barium bismuth iron sulfide (Ba2BiFeS5) [#62] by BLYP (remark: in its own antiferromagnetic order) => net spin moment 0.00 μ_B/atom
lutetium [#194] by optB88-vdW => compressional wave velocity vp 3.03 km s⁻¹, speed of sound (shear) 1.81 km s⁻¹, θ_Debye 196 K [observed: longitudinal speed of sound = 2.765 km/s (293 K), transverse speed of sound = 1.574 km/s (293 K), Debye temperature = 183.2 K (calorimetric, at 0 K)]
RbBi2 intermetallic [#227] by PBEsol => heat of formation -0.33 eV atom⁻¹
stannite copper zinc germanium selenide [#121] by rev-vdW-DF2 => average volume per atom 22.2 A^3/atom [observed: volume = 21.73 Å³/atom (diffraction)]
zincospiroffite (Zn2Te3O8) by BLYP (remark: it relaxed far from the starting structure) => εs 13.6 [observed: static permittivity = 16.2 (ceramic, at 4.9 GHz)]
HoPt2 intermetallic [#227] by r2SCAN+D4 => cell parameter a 7.594 Å [observed: a = 7.591 Å (powder X-ray diffraction)]
Cs2Cd3Te4 [Ibam] by r2SCAN-L => heat of formation -0.86 eV atom⁻¹
orthorhombic calcium zirconate [#62] by r2SCAN0 => bulk modulus B 172 GPa [observed: bulk modulus = 154 GPa (GdFeO3-type perovskite, isothermal, from high-pressure compression)]
SnGeS3 [P21/c] by r2SCANh => heat of formation -0.45 eV atom⁻¹
zirconium silicate [#141] by PBE0 => calculated electronic band gap 7.27 eV [observed: band gap = 7.1 eV (estimate from synchrotron-excited luminescence spectra)]
orthorhombic CsPbBr3 [Pnma] by HSE06+D3 => isotropic shear modulus 6.82 GPa, effective isotropic Young modulus Y 18.3 GPa, ν_iso 0.339, elastic tensor component C11 31.4 GPa, elastic tensor component C12 14.0 GPa, elastic tensor component C13 18.1 GPa [observed: Young's modulus = 15.8 GPa]
brownmillerite dicalcium ferrite by r2SCAN0 => calculated smallest direct gap 4.82 eV
B2 iron monoaluminide by MS2 => heat of formation -0.26 eV atom⁻¹ [observed: formation enthalpy = -50 kJ/mol (B2)]
nickel tungstate [#13] by PBEsol+U (remark: on the crystal relaxed again in that, with a U of 6.2 eV on Ni and 6.2 eV on W) => εs 15.3 [observed: static permittivity = 17.4 (298 K, epsilon11 component, 5-500 kHz)]
rutile magnesium fluoride [#136] by RPBE => calculated smallest direct gap 6.84 eV [observed: band gap = 12.0 eV]
L21 Pd2ZrSn by BLYP => average volume per atom 19.2 A^3/atom